DFT results

* ordered Mg0.5Zn0.5O (R-3m), In incorporated on the Mg sublattice, biaxial ε_∥ = -1.6% in (0001) ({111} in cubic indices), 1/7 substitution: PBE lattice parameter a 2.993 Å, c 15.34 Å, average of the 6 shortest interatomic distances from the doping site 2.205 Å, change in cell volume per atom 2.645 %
* perovskite cesium cadmium fluoride: PBE lattice parameter a 4.561 Å, theoretical density 5.290 g/cm3, mean nearest-neighbour distance 2.470 Å, average distance d_avg from Cs to the 12 nearest atoms 3.225 Å [experimental value: a = 4.47 Å, density 5.639 g/cm³ (perovskite (cubic), 298 K, X-ray)]
* NiHfSi2 (Pmn2_1), Pd incorporated on the Ni sublattice, 12.5% Pd doping: PBEsol lattice parameter a 3.862 Å, b 5.637 Å, c 5.133 Å, average of the 7 shortest interatomic distances from the doping site 2.513 Å, change in cell volume per atom 1.294 %
* Pb5Se3Te2 (C2/m): PBEsol lattice parameter a 14.61 Å, b 4.405 Å, c 10.77 Å, theoretical density 8.415 g/cm3, mean nearest-neighbour distance 3.075 Å, angle β between the conventional lattice vectors a and c 119.5 degrees
* HfZrN2 (P4/mmm), F substituting for N (next to 2 Hf and 4 Zr), under +1% of biaxial strain in the (001) plane, 1 in 16: PBEsol lattice parameter a 3.232 Å, c 4.541 Å, average of the 6 shortest interatomic distances from the doping site 2.463 Å, change in cell volume per atom 0.753 %
* Hf3SSe5 (Cm): PBE+D3(BJ) lattice parameter a 13.69 Å, b 3.703 Å, c 8.805 Å
* CoRu (P4/mmm): PBEsol lattice parameter a 2.556 Å, c 3.587 Å
* GeSi2N4 (Cc): PBE lattice parameter a 6.578 Å, b 9.393 Å, c 5.722 Å
* KLiTe (P4/nmm), Co substituting for Li, under +1.5% of biaxial strain in the (001) plane, 25% Co: PBEsol lattice parameter a 4.849 Å, c 7.401 Å, average of the 4 shortest interatomic distances from the doping site 2.704 Å, change in cell volume per atom -1.968 %
* ordered Sn0.5Ge0.5 (F-43m), Ga incorporated on the Sn sublattice, 1 out of 16: PBEsol lattice parameter a 6.086 Å, average of the 4 shortest interatomic distances from the doping site 2.476 Å, change in cell volume per atom -1.494 %
* PbNi4CaSi2 (P-6m2), Pt incorporated on the Ni sublattice (7-fold site), 1 out of 16: PBEsol lattice parameter a 3.910 Å, c 9.500 Å, average of the 7 shortest interatomic distances from the doping site 2.571 Å, change in cell volume per atom 1.233 %
* Y2Nb2N4SeS (P-6m2), C substituting for N (3-fold site), 8.33% C: PBEsol lattice parameter a 3.656 Å, c 12.94 Å, average of the 3 shortest interatomic distances from the doping site 2.163 Å, change in cell volume per atom 0.610 %
* B2 rubidium bromide: PBEsol lattice parameter a 4.085 Å, theoretical density 4.028 g/cm3, mean nearest-neighbour distance 3.538 Å, smallest interatomic separation 3.538 Å [experimental value: RbBr (cubic, Fm-3m): density 3.35 g/cm³ (298 K)]
* ZrCe2S6 (P-3m1), La incorporated on the Ce sublattice, 1 out of 8: PBEsol lattice parameter a 4.616 Å, c 10.55 Å, average of the 8 shortest interatomic distances from the doping site 2.906 Å, change in cell volume per atom 0.682 %
* SnSi5Ge6 (Pmm2), Bi incorporated on the Ge sublattice (site 4 of 4), 1 out of 12: PBEsol lattice parameter a 3.990 Å, b 12.31 Å, c 5.604 Å, average of the 4 shortest interatomic distances from the doping site 2.762 Å, change in cell volume per atom 2.997 %
* ordered Hf0.5Ti0.5Ga2 (I-4m2), Si incorporated on the Ga sublattice (next to 6 Ga, 2 Hf and 4 Ti), 1 out of 16: PBEsol lattice parameter a 3.932 Å, c 24.79 Å, average of the 12 shortest interatomic distances from the doping site 2.830 Å, change in cell volume per atom -0.391 %
* ordered HfMo0.5W0.5O5 (Cm), Nb incorporated on the Hf sublattice (site 2 of 2), 1 out of 4: r2SCAN (remark: doubtful) lattice parameter a 7.649 Å
* ordered TiGa0.5Al0.5 (Pmmm): PBE lattice parameter a 2.825 Å, b 4.030 Å, c 5.627 Å
* cesium hexabromoselenate (Fm-3m): r2SCAN lattice parameter a 10.88 Å
* Al3In (I4/mmm), Pb substituting for Al (site 2 of 2), 1 in 24: PBEsol lattice parameter a 4.215 Å, c 8.624 Å, average of the 12 shortest interatomic distances from the doping site 3.115 Å, change in cell volume per atom 3.029 %
* ordered In0.2Ga0.4Al0.4As (Cm), Zn incorporated on the Ga sublattice (site 1 of 2), 1 out of 6: PBEsol lattice parameter a 7.043 Å, b 4.071 Å, c 16.73 Å, average of the 4 shortest interatomic distances from the doping site 2.449 Å, change in cell volume per atom -0.367 %
* WNbSe3Te (P3m1), Ta incorporated on the W sublattice, 1 out of 4: rVV10 lattice parameter a 3.501 Å, c 13.33 Å, average of the 6 shortest interatomic distances from the doping site 2.631 Å, change in cell volume per atom 0.772 %
* iron, (110)-cut slab, thickness ≈ 14 Å: PBEsol lattice parameter a 2.800 Å, b 3.959 Å, mean nearest-neighbour distance 2.420 Å, thickness t measured between outermost atomic centres 11.87 Å
* ordered Sn0.25Ge0.125Si0.625 (R3m): r2SCAN lattice parameter a 4.067 Å, c 39.97 Å
* WTaTiN3 (P3m1): r2SCAN lattice parameter a 2.894 Å, c 8.494 Å
* Zr3Hf2C2N3 (Immm): PBEsol lattice parameter a 3.244 Å, b 4.564 Å, c 16.20 Å, theoretical density 9.645 g/cm3, mean nearest-neighbour distance 2.265 Å, smallest interatomic separation 2.243 Å
* BiAgO2 (C2/m): PBEsol lattice parameter a 12.41 Å, b 3.548 Å, c 6.592 Å, theoretical density 8.067 g/cm3, mean nearest-neighbour distance 2.070 Å, angle β between the conventional lattice vectors a and c 98.32 degrees
* SnSi5C6 (P3m1): LDA lattice parameter a 3.139 Å, c 15.49 Å
* ordered Cd0.5Zn0.5O (R3m), Ga incorporated on the Cd sublattice, 1 out of 7: PBEsol lattice parameter a 3.351 Å, c 16.70 Å, average of the 4 shortest interatomic distances from the doping site 1.870 Å, change in cell volume per atom -1.887 %
* Sn2GeSi (R3m): PBEsol lattice parameter a 4.249 Å, c 21.34 Å, theoretical density 5.049 g/cm3, mean nearest-neighbour distance 2.579 Å, shortest distance between non-H atoms 2.542 Å
* Pb2CGe (R3m): PBEsol lattice parameter a 4.046 Å, c 20.91 Å, theoretical density 8.387 g/cm3, mean nearest-neighbour distance 2.411 Å, smallest interatomic separation 2.280 Å
* TlSe-type thallium indium diselenide, Zn incorporated on the Tl sublattice, 25% Zn doping: PBEsol lattice parameter a 7.938 Å, c 6.914 Å, average of the 10 shortest interatomic distances from the doping site 3.345 Å, change in cell volume per atom -0.086 %